{"compound": "zincblende GaP", "system": "(110) face, 11.7 Å film", "method": "GGA-PBEsol", "ionisation energy [eV]": 5.33, "lab value": "ionisation energy 6.01 eV ((110) face)"}
{"compound": "monoclinic TiS₃", "space_group": "P2₁/m, monoclinic", "system": "isolated sheet, 2 layers", "method": "rVV10", "ionisation energy [eV]": 5.54}
{"compound": "monoclinic ScCu₂InO₄", "space_group": "C2/m, monoclinic", "system": "(010) face, 4.8 Å film", "method": "HSE06", "ionisation energy [eV]": 4.91}
{"compound": "hexagonal GaVC₂", "space_group": "P6₃mc, hexagonal", "system": "(112̄0) face, 6.6 Å film", "method": "WC", "ionisation energy [eV]": 4.38}
{"compound": "α-PbO", "space_group": "P4/nmm", "system": "sheet, 1 layer", "method": "GGA-PBEsol", "ionisation energy [eV]": 4.47}
{"compound": "monoclinic In₂Ga₂SSe₃", "space_group": "Cm, monoclinic", "system": "isolated sheet, 1 layer", "method": "PBE+D3", "remark": "doubtful", "ionisation energy [eV]": 6.15}
{"compound": "rhombohedral CdMnSe₂", "space_group": "R3m, rhombohedral", "system": "(112̄0) face, 8.6 Å film", "method": "PW91", "ionisation energy [eV]": 4.89}
{"compound": "MoS₂", "system": "isolated sheet", "method": "RPBE", "ionisation energy [eV]": 5.86}
{"compound": "InTe", "system": "isolated sheet", "method": "LDA", "ionisation energy [eV]": 5.67}
{"compound": "rhombohedral ScZnAlO₄", "space_group": "R3m, rhombohedral", "system": "(112̄0) face, 6.4 Å film", "method": "GGA-PBE", "ionisation energy [eV]": 6.05}
{"compound": "WS2", "system": "sheet, under -2% of biaxial strain in its plane", "method": "revPBE", "ionisation energy [eV]": 5.52}
{"compound": "hexagonal BAs", "space_group": "P6₃/mmc, hexagonal", "system": "isolated sheet, 1 layer", "method": "r²SCAN", "ionisation energy [eV]": 5.12}
{"compound": "orthorhombic SnSiO₄", "space_group": "Cmmm, orthorhombic", "system": "(010) face, 12.9 Å film", "method": "GGA-PBEsol", "ionisation energy [eV]": 7.32}
{"compound": "CsLi2Cl3", "space_group": "Cmcm", "system": "(110) surface, 14.6 Å film", "method": "MS2", "ionisation energy [eV]": 7.19}
{"compound": "GaAlB2N4", "space_group": "Cm", "system": "(010) surface, 4.2 Å film", "method": "PBE+D3(BJ)", "ionisation energy [eV]": 5.46}
{"compound": "tetragonal ZrGeO₄", "space_group": "I4₁/a, tetragonal", "system": "(001) face, 5.3 Å film", "method": "WC", "ionisation energy [eV]": 7.20}